Computed values

beta-silicon nitride; HISS; calculated widest DOS gap near the Fermi level E_F 6.692 eV; calculated energy gap between occupied and unoccupied states 6.692 eV; vs observed: Si3N4 (Fd-3m): band gap = 5.05 eV